First-principles data

Task: estimate the WC result for Tl3AsSe3 (R3m) (at 1 GPa).
Answer: volume 26.6 Å³/atom
In the lab, Tl3AsSe3 (R3m) at ambient pressure shows a volume of 28.50 Å³/atom (diffraction).

Q: What does PBE give for monoclinic Hf₃MoSi₄ (Pm)?
A: The volume is 16.4 Å³/atom.

Q: What does PBE+D3(BJ) give for rhombohedral MoS₂ (+2.25% biaxial strain parallel to (0001))?
A: The volume is 17.7 Å³/atom.
Experimentally, unstrained MoS2 (R3m) has a volume of 17.68 Å³/atom (diffraction).

Q: What does PBEsol give for hexagonal Ca₂PH (P-6m2) (at a pressure of 6 GPa)?
A: The volume is 23.1 Å³/atom.

Task: estimate the PBE+D3(BJ) result for TiWS3Se (P3m1) (+0.75% biaxial strain in the (0001) plane).
Answer: volume 18.6 Å³/atom

Task: estimate the PET-OMAD-S (machine-learned potential) result for AgSn2 (P6/mmm).
Answer: volume 23.3 Å³/atom

Q: What does LDA give for CuPt-type GaAs₀.₅Sb₀.₅?
A: The volume is 25.0 Å³/atom.

Task: estimate the PBE result for tetragonal WSiC₂ (P-4m2).
Answer: volume 11.9 Å³/atom

Task: estimate the MACE-MPA-0 (machine-learned potential) result for 4H-SiC (P63mc) (at 9 GPa).
Answer: volume 10.2 Å³/atom
In the lab, SiC (24-layer polytype, R3m) at ambient pressure shows a volume of 10.37 Å³/atom (diffraction).

Task: estimate the PBEsol result for trigonal ordered Sn₀.₁₂₅Si₀.₈₇₅ (P3m1) (-1% biaxial strain parallel to (0001)).
Answer: volume 21.2 Å³/atom

Task: estimate the PBEsol result for tetragonal BaPbSn₂O₆ (P4/mmm) (at a pressure of 5 GPa).
Answer: volume 13.4 Å³/atom

Task: estimate the PET-OMat-S (machine-learned potential) result for monoclinic Hf₂ZrTiN₄ (Cm) (+0.8% biaxial strain parallel to (001)).
Answer: volume 11.5 Å³/atom

Task: estimate the MACE-MPA-0 (machine-learned potential) result for Li2SrNb2O7 (I4/mmm).
Answer: volume 12.4 Å³/atom
In experiments on it, the volume is 11.76 Å³/atom (diffraction).

Q: What does r2SCAN give for orthorhombic Ta₃VO₁₀ (Amm2) (+1.6% biaxial strain parallel to (001))?
A: The volume is 16.6 Å³/atom.

Task: estimate the GFN1-xTB (tight binding) result for monoclinic NiTi₂S₂Se₂ (Cm) (-1% uniaxial deformation along [100]) (remark: doubtful: it relaxed to a cell whose proportions differ from the given one's by over 8%).
Answer: volume 17.6 Å³/atom

Task: estimate the PET-OMat-S (machine-learned potential) result for trigonal In₂AlP₃ (P-3m1).
Answer: volume 19.4 Å³/atom